Computed values

Formula & Space group & System & Method & Remark & Result & measured \\
\hline
NiRu$_{2}$Mo & No. 44 & - & PBEsol & - & mean atomic volume 13.1 Å^3/atom & - \\
Sn$_{3}$S$_{5}$Se & - & two-dimensional (2D) nanosheet & HSE06 & - & theoretical widest gap in the density of states around E$_{F}$ 2.267 eV; theoretical energy gap between occupied and unoccupied states 2.267 eV & - \\
Ni$_{2}$Co$_{7}$Ir & No. 12 & (100) face, 12.5 Å thick & PET-OMat-S (machine-learned potential) & - & surface energy per unit area 2.52 J/m^2 & - \\
Nb$_{2}$NiS$_{6}$ & No. 12 & - & HSE06 & - & theoretical energy band gap 0.00 eV & - \\
Cu$_{2}$Ag$_{7}$ & No. 12 & (100) face, 17.3 Å thick & r2SCAN & - & ⟨d$_{NN}$⟩ 2.696 Å; distance between the top and bottom atomic planes of the slab 16.08 Å; shortest nearest-neighbor distance 2.471 Å & - \\
Fe$_{2}$Y$_{3}$Ge$_{7}$ & No. 10 & neutral V$_{\mathrm{Fe}}$, 24 atoms per supercell & r2SCAN & - & density of states within about 0.4 eV of the Fermi energy 0.544 states/eV per atom & - \\
Ga3As2Sb & P31m & Ge substituting for As (site 2 of 2), 1 in 12 & SCAN+rVV10 & doubtful: it includes the strain energy of another functional's geometry & substitution energy E$_{sub}$ 0.88 eV & - \\
BaAl2S4 & P4/nbm & - & HSE06 & - & mean atomic volume 25.7 Å^3/atom & - \\
Ga$_{2}$AlLi$_{3}$O$_{6}$ & No. 8 & - & GW (G0W0@HSE06) & - & theoretical widest gap in the density of states around E$_{F}$ 3.980 eV; theoretical energy gap between occupied and unoccupied states 3.980 eV & - \\
Sr2Ir & Fm-3m & - & rev-vdW-DF2 & doubtful: it includes the strain energy of another functional's geometry & ΔH$_{f}$ -0.05 eV per atom & - \\
Ga$_{3}$IrY$_{2}$ & No. 194 & Ge$_{\mathrm{Ga}}$, sublattice concentration 1/18 & BLYP & doubtful: it includes the strain energy of another functional's geometry & substitution energy E$_{sub}$ 0.52 eV & - \\
SnGa$_{2}$Ti$_{5}$ & No. 69 & neutral V$_{\mathrm{Sn}}$, 32-atom simulation cell, with respect to the elemental phases & r2SCAN & doubtful: it includes the strain energy of another functional's geometry & defect formation enthalpy ΔH$_{f}$ 3.54 eV & - \\
MnGe$_{2}$ & No. 140 & (100) face, 11.7 Å thick & r2SCAN & - & ⟨d$_{NN}$⟩ 2.542 Å; distance between the top and bottom atomic planes of the slab 11.21 Å; shortest nearest-neighbor distance 2.502 Å & - \\
Ba$_{5}$Se$_{2}$S$_{2}$Te & No. 8 & - & r2SCAN & - & mean atomic volume 36.7 Å^3/atom & - \\
SnPb$_{4}$Se$_{4}$Te & No. 166 & (11-20) face, 8.7 Å thick & r2SCAN & - & electron affinity χ 3.53 eV & - \\
Ga$_{3}$Mg$_{6}$Ba$_{2}$ & No. 157 & Pb$_{\mathrm{Ga}}$, sublattice concentration 1/9 & HSE06 & - & density of states within about 0.4 eV of the Fermi energy 0.499 states/eV per atom & - \\
RhRuSrP$_{2}$ & No. 119 & (100) face, 7.9 Å thick & HSE03 & - & theoretical energy band gap 0.00 eV & - \\
NbTlOF$_{4}$ & No. 5 & (100) face, 4.6 Å thick & HISS & - & theoretical energy band gap 6.21 eV & - \\
β-Cr$_{2}$N & - & Fe$_{\mathrm{Cr}}$, 16.7% Fe substitution & PBEsol+DMFT & - & largest long-lived d-shell local moment in the paramagnetic state 1.226 μ_B; largest instantaneous d-shell magnetic moment 2.193 μ_B & - \\
full-Heusler Co$_{2}$MnSi & - & Sb$_{\mathrm{Si}}$, sublattice concentration 1/8 & HSE06 & doubtful: it includes the strain energy of another functional's geometry & substitution energy E$_{sub}$ 1.04 eV & - \\
Hf$_{2}$N$_{2}$Se & No. 71 & (100) face, 3.6 Å thick & r2SCAN & - & ⟨d$_{NN}$⟩ 2.080 Å; distance between the top and bottom atomic planes of the slab 2.783 Å; shortest nearest-neighbor distance 1.966 Å & - \\
TiTaNi2Al2Si2 & Pmm2 & - & MACE-MPA-0 (machine-learned potential) & - & ΔH$_{f}$ -0.38 eV per atom & - \\
NiK$_{2}$F$_{6}$ & No. 225 & - & r2SCAN & - & ΔH$_{f}$ -2.50 eV per atom & formation enthalpy -1963 kJ/mol (at 298 K, by solution calorimetry) \\
V$_{2}$NiF$_{12}$ & No. 2 & two-dimensional (2D) nanosheet, 1L nanosheet & LDA+U & - & magnetic moment per atom 0.13 μ_B/atom & - \\
Pb3SnTe4 & Cmmm & neutral Pb vacancy (site 2 of 2), 32-atom cell & PBEsol & - & theoretical widest gap in the density of states around E$_{F}$ 0.508 eV; theoretical energy gap between occupied and unoccupied states 0.000 eV & - \\
CdCa$_{2}$AsSb & No. 36 & - & HSE06 & - & unit cell dimension a 4.444 Å; lattice constant b 16.60 Å; c lattice constant 7.627 Å; density 4.595 g/cc; ⟨d$_{NN}$⟩ 2.852 Å; shortest nearest-neighbor distance 2.700 Å & - \\
HfAuZn4 & P6/mmm & (11-20) surface, 6.4 Å film & HSE06 & - & theoretical energy band gap 0.00 eV & - \\
BiIn$_{5}$Ag$_{2}$Ni$_{2}$ & No. 156 & (11-20) face, 6.8 Å thick & HISS & doubtful: it includes the strain energy of another functional's geometry & surface energy per unit area 0.57 J/m^2 & - \\
AlFeMnMoV & No. 160 & (11-20) face, 4.1 Å thick & HISS & doubtful: it includes the strain energy of another functional's geometry & surface energy per unit area 3.06 J/m^2 & - \\
In$_{2}$Pd$_{4}$La & No. 139 & - & rSCAN & doubtful: it includes the strain energy of another functional's geometry & ΔH$_{f}$ -0.75 eV per atom & - \\
MoW$_{2}$Ta & No. 225 & (110) face, 9.0 Å thick & AM05 & - & theoretical energy band gap 0.00 eV & - \\
AlCu$_{2}$Sc$_{3}$ & No. 123 & neutral V$_{\mathrm{Sc}}$ (8-fold site), 24-atom simulation cell, with respect to the elemental phases & PBEsol & - & defect formation enthalpy ΔH$_{f}$ 2.23 eV & - \\